{"compound": "AlB2-type titanium diboride", "method": "PBEsol", "lowest Γ-point phonon frequency excluding acoustic modes (imaginary reported as negative) [1/cm]": 526.0}
{"compound": "RuNbO4", "space_group": "#65", "method": "LAK", "near-Fermi-level density of states (DOS, window half-width ≈ 0.2 eV) [states/eV per atom]": 0.421, "electron spin polarization in an energy window around E_F [%]": -73.93, "largest atomic spin magnetic moment [μB]": 0.833}
{"compound": "Ga3AsSb2", "space_group": "#156", "method": "PBE", "remark": "doubtful", "near-Fermi-level density of states (DOS, window half-width ≈ 0.2 eV) [states/eV per atom]": 0.038}
{"compound": "HfTiW2Si4", "space_group": "#25", "method": "SCAN", "remark": "doubtful: it includes the strain energy of another functional's geometry", "ΔE_f [eV per atom]": -0.17}
{"compound": "Cu3Zn2", "space_group": "#166", "system": "+4.5% (0001) biaxial strain", "method": "PBE", "strain component in the direction normal to (0001) [%]": -3.969}
{"compound": "LiMnGe2O6", "space_group": "#21", "method": "PBE+U", "magnetic moment per atom [μ_B/atom]": 0.00}
{"compound": "CoAgSi2", "space_group": "#26", "system": "-3% (100) biaxial strain", "method": "PBEsol", "near-Fermi-level density of states (DOS, window half-width ≈ 0.2 eV) [states/eV per atom]": 0.348, "E_strain [meV atom⁻¹]": 10.94}
{"compound": "Sn2SSe3", "space_group": "P3m1", "method": "PBE+D3(BJ)", "ΔE_f [eV per atom]": -0.41}
{"compound": "wurtzite beryllium telluride", "system": "+1.5% [11-20] uniaxial strain, lateral dimensions fixed", "observed": "BeTe (F-43m): highest zone-centre phonon 461 cm⁻¹ (film, Raman scattering)", "method": "PBEsol", "remark": "without LO-TO splitting", "highest-frequency Γ mode without LO–TO splitting [1/cm]": 503}
{"compound": "PtCu3Sn4", "space_group": "#10", "system": "+1% (010) biaxial strain", "method": "PBE", "volume per atom [Å3/atom]": 19.9}
{"compound": "GeSi7", "space_group": "#121", "method": "PBEsol", "Θ_D (elastic) [K]": 567.4}
{"compound": "LiAgTaNbO6", "space_group": "#146", "system": "+2% [1-100] uniaxial strain, lateral dimensions fixed", "method": "PBEsol", "remark": "doubtful", "directional harmonic mean hole mass ⟨1/m_h*⟩⁻¹ [m0]": 1.780}
{"compound": "WNbS2Se2", "space_group": "P3m1", "method": "GFN1-xTB (tight binding)", "near-Fermi-level density of states (DOS, window half-width ≈ 0.2 eV) [states/eV per atom]": 0.769}
{"compound": "Al2CS", "space_group": "#160", "system": "-1% (0001) biaxial strain", "method": "HSE06@PBE", "calculated band gap E_g [eV]": 1.72}
{"compound": "Ta2O5", "space_group": "Cmmm", "system": "started as Cmmm", "observed": "Ta2O5 (phase not stated): density 8.2 g/cm³ (given as specific gravity)", "method": "LDA", "lattice parameter a [Å]": 3.822, "length of lattice vector b [Å]": 12.95, "length of lattice vector c [Å]": 3.848, "density [g/cm^3]": 7.706, "avg. NN distance r_NN [Å]": 1.927, "smallest separation between any tantalum atom and another atom [Å]": 1.895}
{"compound": "PbSrHf2O6", "space_group": "#225", "method": "r2SCAN", "remark": "doubtful: it includes the strain energy of another functional's geometry", "ΔE_f [eV per atom]": -3.28}
{"compound": "WCrN", "space_group": "#129", "method": "rSCAN", "near-Fermi-level density of states (DOS, window half-width ≈ 0.2 eV) [states/eV per atom]": 0.451}
{"compound": "Hg2AsI", "space_group": "#166", "method": "WC", "remark": "doubtful: it includes the strain energy of another functional's geometry", "ΔE_f [eV per atom]": -0.06}
{"compound": "Ta5MoC6", "space_group": "C2/m", "system": "at 20 GPa", "method": "PBEsol", "distance from Mo to its farthest first-shell neighbor [Å]": 2.174, "ΔV/V [%]": -5.051}
{"compound": "Ag3Au3Bi2", "space_group": "Pm", "system": "at 1.5 GPa", "method": "revTPSS", "volume per atom [Å3/atom]": 19.6}
{"compound": "LiTl2Bi3Se6", "space_group": "C2/m", "method": "PET-OMat-S (machine-learned potential)", "shear modulus (VRH average) [GPa]": 15.82, "isotropic Young's modulus in the Voigt–Reuss–Hill (VRH) scheme [GPa]": 41.09, "Hill-averaged Poisson ratio": 0.298, "longitudinal wave speed c_L in a polycrystal [km s⁻¹]": 2.752, "aggregate shear-wave velocity V_S [km s⁻¹]": 1.476, "Θ_D (elastic) [K]": 159.9}
{"compound": "Sc4InAl2N7", "space_group": "#160", "method": "PBE", "calculated min. direct gap [eV]": 1.665}
{"compound": "BaSrBi", "space_group": "#139", "system": "+2% (001) biaxial strain, out-of-plane dimension fixed", "method": "PBEsol", "avg. NN distance r_NN [Å]": 3.451, "shortest Bi–neighbor distance in the first coordination shell [Å]": 3.357, "distance from Bi to its farthest first-shell neighbor [Å]": 3.737}
{"compound": "Ga3BIn", "space_group": "Pm-3m", "method": "PBEsol", "near-Fermi-level density of states (DOS, window half-width ≈ 0.2 eV) [states/eV per atom]": 0.460}
{"compound": "In2GaSb2Bi", "space_group": "Imm2", "method": "WC", "ΔE_f [eV per atom]": -0.03}
{"compound": "Ge3Sn", "space_group": "Fm-3m", "method": "PBE", "volume per atom [Å3/atom]": 21.5}
{"compound": "hexagonal close-packed zinc", "observed": "bulk modulus 59.8 GPa (hcp, isothermal)", "method": "PET-OMAD-S (machine-learned potential)", "K_0 [GPa]": 92}
{"compound": "BiInSe2Te", "system": "2D sheet, biaxial in-plane strain ε = +0.5%", "method": "PBE", "calculated min. direct gap [eV]": 1.254}
{"compound": "ZrVSiN", "space_group": "#160", "method": "LDA", "remark": "without LO-TO splitting", "highest-frequency Γ mode without LO–TO splitting [1/cm]": 591}
{"compound": "beta-germanium(IV) nitride", "space_group": "#176", "method": "WC", "calculated min. direct gap [eV]": 1.778}
{"compound": "Cd2Zn3S3Se2", "space_group": "#160", "system": "ε_[0001] = +1.5%, uniaxial", "method": "MACE-MPA-0+D3(BJ) (machine-learned potential)", "E_strain [meV atom⁻¹]": 1.492, "axial stress under uniaxial loading (tensile positive) [GPa]": 1.395}
{"compound": "MgHgSe2", "space_group": "#160", "system": "-1.6% (0001) biaxial strain", "method": "MACE-MPA-0 (machine-learned potential)", "volume per atom [Å3/atom]": 28.5}